Calculated properties

AlScIn<sub>2</sub>O<sub>6</sub> in P4/mmm; DFT-PBEsol; volume 11 Å³/atom
magnesium niobate in Cmmm; SevenNet-0 (machine-learned potential); volume 12 Å³/atom [experiment: MgNb2O6 (Pbcn): volume = 11.31 Å³/atom (diffraction)]
Cd<sub>5</sub>S<sub>2</sub>Se<sub>2</sub>Te in I-4m2; DFT-r2SCAN; volume 29 Å³/atom
WSSe in P-3m1, +2.4% uniaxial strain parallel to [1-100]; PET-MAD-S 1.6+D3(BJ) (machine-learned potential); volume 20 Å³/atom
Sn<sub>2</sub>Cu<sub>3</sub>Ag<sub>3</sub> in Pmm2; SevenNet-l3i5 (machine-learned potential); volume 17 Å³/atom
Mo<sub>2</sub>NbTaS<sub>8</sub> in Imm2, ε<sub>biax</sub> = -1% in the (010) plane; GFN1-xTB (tight binding); volume 17 Å³/atom
HfZrGe2O8 in I-4; DFT-PBE; volume 11 Å³/atom
Hf3SnSe8 in C2/m; vdW-DF-cx; volume 25 Å³/atom
TaGe in P6<sub>3</sub>/mmc; PET-MAD-S 1.6 (machine-learned potential); volume 22 Å³/atom
Pb<sub>2</sub>CaSrO<sub>6</sub> in P4/mmm; SevenNet-l3i5+D3(BJ) (machine-learned potential); volume 15 Å³/atom
dicopper tin trisulfide in Cc; PBEsol+D3(BJ); volume 19 Å³/atom [experiment: volume = 20.06 Å³/atom (293 K, diffraction)]
B-niobium(V) oxide; DFT-r2SCAN; volume 12 Å³/atom [experiment: volume = 11.91 Å³/atom (diffraction)]
bismuth scandate in P3m1; DFT (LDA); volume 13 Å³/atom [experiment: BiScO3 (C2): volume = 13.73 Å³/atom (diffraction)]
ZnMgTe<sub>2</sub> in P3m1, ε<sub>biax</sub> = +1.2% in the (0001) plane; DFT-PBEsol; volume 31 Å³/atom
NiPd<sub>2</sub>Co<sub>2</sub>Fe<sub>5</sub> in Amm2, +1% uniaxial strain parallel to [100]; MACE-MPA-0 (machine-learned potential); volume 13 Å³/atom
Al<sub>2</sub>AgTi in P4/mmm, 4.5 GPa; SevenNet-0 (machine-learned potential); volume 16 Å³/atom
rock-salt LiCl in Fm-3m, at 4.5 GPa; revPBE+D3(BJ); volume 14 Å³/atom [experiment: LiCl (Fm-3m) at ambient pressure: volume = 17.00 Å³/atom (diffraction)]
germanium in Ia-3; MACE-MPA-0 (machine-learned potential); volume 22 Å³/atom [experiment: Ge (Fd-3m): volume = 22.64 Å³/atom (298 K, diffraction)]
MgGeSb2 in R3m; DFT-PBEsol; volume 32 Å³/atom
TiZrN<sub>2</sub> in P-6m2, ε<sub>biax</sub> = -0.75% in the (0001) plane; DFT-PBEsol; volume 10 Å³/atom
tin monophosphide in P6<sub>3</sub>/mmc, input structure: wurtzite (B4); DFT-PBE; volume 26 Å³/atom
SnSiO<sub>4</sub> in R-3m, 4 GPa; SevenNet-0 (machine-learned potential); volume 22 Å³/atom
RuCo5Cu in P-6m2; DFT-PBE; volume 12 Å³/atom
SiC<sub>3</sub>O<sub>8</sub> in C2; SevenNet-l3i5+D3(BJ) (machine-learned potential); volume 9 Å³/atom